Computed values

- tetragonal iron hemiboride (Fe2B) in I4/mcm, -1.2% isotropic strain within the (001) plane: PBEsol+DMFT largest lasting magnetic moment of any d shell in the paramagnetic regime 0.789 μ_B, max. d-shell μ_inst 1.901 μ_B, effective mass enhancement 1.988
- trigonal ZnMnBa2O2SeS in P3m1: PBEsol electron band mass 0.29 m_0
- cubic RhMnZrGe in F-43m: PET-OMat-S+D3(BJ) (machine-learned potential) heat of formation -0.53 eV/atom
- hexagonal Al3Ag in P63/mmc: HSE06 volume per atom 18.3 Å³/atom
- tetragonal AlNaMg2Se4 in I-42m: PBEsol electron band mass 0.20 m_0
- tetragonal ZnMgSrSi2 in P42/mmc: PBEsol C33 109.9 GPa, C44 41.34 GPa, Poisson's ratio (Voigt–Reuss–Hill average) 0.235, aggregate compressional wave velocity V_P 5.452 km/s, aggregate shear-wave velocity V_S 3.211 km/s, elastic-constant Debye temperature T_D 388.4 K
- monoclinic C4HN5 in P21/c: DD-r2SCANH theoretical minimum direct band gap 6.897 eV
- tetragonal Al4FeCr3 in P4/mmm: mBEEF (remark: not the ground state) magnetic moment 1.31 μB/atom
- monoclinic BiYBa2O2Te3 in Cm: r2SCAN heat of formation -2.06 eV/atom
- orthorhombic Ni3Ta, -1% isotropic strain within the (001) plane: PBEsol volume per atom 11.8 Å³/atom; vs measured: unstrained Ni3Ta (Pmmn): volume 12.22 Å³/atom (diffraction)
- tetragonal Al3Ni2 in I4/mmm, uniaxial [100] strain of +1.2%: MEAM (force field) volume per atom 12.8 Å³/atom
- monoclinic Mo6TaNb2 in C2/m, uniaxial [100] strain of -4.5%: MS2 density of states N(E) averaged over approximately E_F ± 0.2 eV 0.508 states/eV per atom
- monoclinic Fe2Y4Cd3 in P2/m, moments aligned ferromagnetically: AM05 magnetic moment 0.26 μB/atom
- orthorhombic RuNb3 in Cmcm, +3% isotropic strain within the (001) plane: LDA theoretical VBM–CBM gap 0.00 eV
- trigonal Ga2AlCo2 in P-3m1: LDA heat of formation -0.41 eV/atom
- orthorhombic ordered In0.5Ga0.25Al0.25Sb in Amm2, ε_biax = +1% in the (001) plane, all other strains zero: r2SCAN minimum optical phonon frequency ω_min at the Γ point (imaginary modes negative) 36.38 cm^-1